Calculated properties

Compound & Space group & Case & Method & Remark & Calculated smallest direct gap [eV] & observed \\
\hline
beta-BeO & - & under biaxial strain of -2% in the (001) plane & GW (G0W0@PBE) & - & 10.23 & unstrained BeO (P63mc): band gap 10.6 eV \\
rhombohedral Sn2AuRhZr2 & R3m & - & HSE06@PBE & - & 1.628 & - \\
tetragonal CdBrI & P-4m2 & - & hybrid DFT (HSE06) & - & 2.925 & - \\
rhombohedral Al2YLaO6 & R32 & +2% uniaxial strain parallel to [0001] & DFT (r2SCAN) & - & 5.082 & - \\
Mg3ZnO4 & Pm-3m & -4.5% uniaxial strain along [111] & PBE+D3(BJ) & - & 3.109 & - \\
AgCuGa2Se4 & I-4 & -1% biaxial strain in the (001) plane & DFT-PBEsol & doubtful: the gap is so narrow that the bands may be crossed or inverted & 0.110 & - \\
monoclinic Ti3SrBa2O9 & Cm & under biaxial strain of +1% in the (001) plane & HSE03 & - & 3.643 & - \\
tetragonal ordered Mo0.5W0.5O3 & P4mm & under biaxial strain of +1.5% in the (001) plane & LAK & - & 0.564 & - \\
cubic PbCsBr3 & Pm-3m & - & DFT-PBE & - & 1.728 & - \\
orthorhombic HfSnO4 & Cmmm & cell parameters taken from SnGeO4 & DFT-PBE & - & 3.146 & - \\
cubic CuLiS & F-43m & P = 4 GPa & PBEsol+D3(BJ) & - & 1.373 & - \\
tetragonal SnTiCa2O6 & P4/mmm & P = 4 GPa & mBJ & - & 4.129 & - \\
Sc3Ga2Al3N8 & Pm & - & DFT-PBEsol & - & 2.805 & - \\
monoclinic ordered Hf0.75Zr0.25S1.5Se0.5 & Cm & under biaxial strain of +1.2% in the (100) plane & vdW-DF-C09 & - & 0.622 & - \\
hexagonal AlBaBO3F2 & P-62c & -1.5% uniaxial strain parallel to [0001] & GLLB-SC & - & 10.83 & unstrained AlBaBO3F2 (P-62c): optical gap 7.52 eV (UV absorption edge) \\
orthorhombic ordered Zr0.5Ti0.5O2 & Pnc2 & - & GW (G0W0@PBE) & - & 4.814 & Zr0.5Ti0.5O2 (alloy, Pbcn): band gap 3.65 eV (diffuse reflectance at room temperature) \\
cubic double perovskite NbYBa2O6 & - & under biaxial strain of +1% in the (111) plane & GW (G0W0@PBE) & - & 4.264 & unstrained NbYBa2O6 (Fm-3m): band gap 3.8 eV (powder, diffuse reflectance) \\
antifluorite K2Te & - & under biaxial strain of +1% in the (110) plane & PBE0@PBE & - & 3.522 & - \\
rhombohedral LuY3O6 & R3 & under biaxial strain of +3.6% in the (0001) plane & hybrid DFT (HSE06) & - & 5.308 & - \\
trigonal ordered W0.5Mo0.5Se2 & P-3m1 & P = 3 GPa & GFN1-xTB (tight binding) & - & 1.400 & W0.5Mo0.5Se2 (alloy, P63/mmc) at ambient pressure: smallest direct gap 1.56 eV (optical absorption at room temperature) \\
trigonal ordered AlSe0.5S0.5 & P3m1 & - & PBEsol+D3 & - & 2.278 & - \\
hexagonal GeSb4Te7 & P-3m1 & - & HSEsol & doubtful: the step to a band edge, which was taken from another method's bands, may not hold here & 0.326 & - \\
orthorhombic TaCuS3 & Pnma & - & PBE0 & doubtful: the step to a band edge, which was taken from another method's bands, may not hold here & 1.651 & optical gap 1.0 eV (roughly, at an unstated temperature, by diffuse reflectance, on a powder) \\
monoclinic InNaI2O6 & Pc & - & PBE+rVV10L & doubtful: the cell's symmetry or starting geometry may have kept it from a lower structure & 1.127 & - \\